Computed values

When TaGeB (Cmcm, no. 63) is calculated with GGA-PBE, the magnetic moment is 0.0 μB/atom.
We ran r²SCAN0 on calcite-type aluminium orthoborate and found that its calculated least direct gap is 9.52 eV, its density is 3.67 g/cm³ and its energy above competing phases is 1 meV/atom.
When cubic quadruple perovskite SrMn7O12 is calculated with PBEsol+DMFT at 600 K, paramagnetic, the largest instantaneous local moment along one axis by DMFT is 4.03 μB, the paramagnet's largest lasting local moment along one axis by DMFT is 4.0 μB and the paramagnet's gap by DMFT is 0.0 eV.
We ran r²SCAN+rVV10 on CaCdAs2 (P21/m, no. 11) and found that its magnetic moment is 0.0 μB/atom.
We ran GGA-PBE on Li8B7 (P-6m2, no. 187) and found that its formation energy is -0.2 eV/atom.
We ran r²SCAN on UAsN (P4/nmm, no. 129) (remark: the magnetic order is undecided) and found that its magnetic moment is 0.6 μB/atom.
When Z-phase CrNbN is calculated with r²SCAN, the shear modulus is 163 GPa and the Young's modulus is 395 GPa.
Experiment gives Ba2NdRuO6 (P21/c) an ordered moment of 2.3 μB (powder, for Nd, 7 K, neutron diffraction). When Ba2NdRuO6 (C2/m, no. 12) is calculated with r²SCAN (remark: 4f moments left out), the largest atomic moment is 1.60 μB, the magnetisation is 0.00 T and the lead of parallel spins over the best other order is -39 meV per magnetic atom.
When NaLaCdF6 (P3) is calculated with HSE, the calculated band gap is 7.2 eV.
We ran r²SCAN+U on NiOsF6 (R-3, no. 148) and found that its volume is 12 Å³/atom.
When MnNiAs (P-62m) is calculated with r²SCAN (remark: the magnetic order is undecided), the largest atomic moment is 3.80 μB and the size of the spin polarisation at Fermi level is 0.0 %.
We ran r²SCAN+rVV10 on TlNiCl3 (R-3m) and found that its bulk modulus is 35 GPa.
We ran GGA-PBE on GaSCl (I41md) and found that its volume is 26 Å³/atom.
When Li2FeO3 (Cmc21, no. 36) is calculated with r²SCAN+U, the volume is 11 Å³/atom.
We ran r²SCAN on RbCuF4 (P4/mbm) and found that its magnetic moment is 0.0 μB/atom.
We ran r²SCAN on Cs2PdF7 (I4/mmm, no. 139) and found that its density is 4.49 g/cm³ and its cohesive energy is 3.21 eV/atom.
When Au3O2(CO3) (C2/m, no. 12) is calculated with r²SCAN+rVV10, the magnetic moment is 0.0 μB/atom.
When Cs3Zn4Sb5O18 (P321, no. 150) is calculated with r²SCAN+rVV10, the bulk modulus is 58 GPa.
When CaMn2N2 (P-3m1) is calculated with r²SCAN+rVV10, the density is 4.74 g/cm³, the energy above competing phases is 60 meV/atom and the cohesive energy is 4.53 eV/atom.
We ran PBE linear response on Mn2CoGa (F-43m, no. 216) (transition: Curie) and found that its Curie-Weiss temperature by linear response is -1305 K, its magnon bandwidth by linear response is 636 meV and its spin-wave stiffness by linear response is 735 meV Å².
We ran r²SCAN+rVV10 on Fe2O2F (C2/c, no. 15) and found that its volume is 11 Å³/atom.
When Hg3Ni2Se2F6 (P-3m1) is calculated with r²SCAN, the formation energy is -1.5 eV/atom.
When KNaPdF4 (Pmmm, no. 47) is calculated with HSE, the calculated band gap is 3.0 eV.
When Nb3C (R-3c) (no spin) is calculated with r²SCAN, the formation energy is -0.3 eV/atom.
When Ca2H(BH4)3 (Cm, no. 8) is calculated with r²SCAN, the calculated band gap is 4.5 eV.
When SiICl (P-1, no. 2) is calculated with rev-vdW-DF2, the magnetic moment is 0.0 μB/atom.
In experiments on Na2MoO4 (Fd-3m), the optical gap is 4.57 eV (absorption edge from [F(R)hv]^2 plot, UV-Vis diffuse reflectance). We ran HSE on Na2MoO4 (Fd-3m) and found that its calculated band gap is 6.1 eV.
When Rb2PaTaSe6 (P63mc, no. 186) is calculated with GGA-PBEsol, the volume is 30 Å³/atom.
When Rb2NaGaAs2 (Ibam) is calculated with r²SCAN, the static dielectric constant is 11.
When Ta2ReSeS5 (Cm, no. 8) is calculated with r²SCAN+rVV10, the formation energy is -1.0 eV/atom.
We ran GGA-PBE on Cs2LiAlF6 (P-3m1, no. 164) and found that its magnetic moment is 0.0 μB/atom.
We ran r²SCAN on lithium caesium sulphate (CsLiSO4) (P63, no. 173) and found that its magnetic moment is 0.0 μB/atom.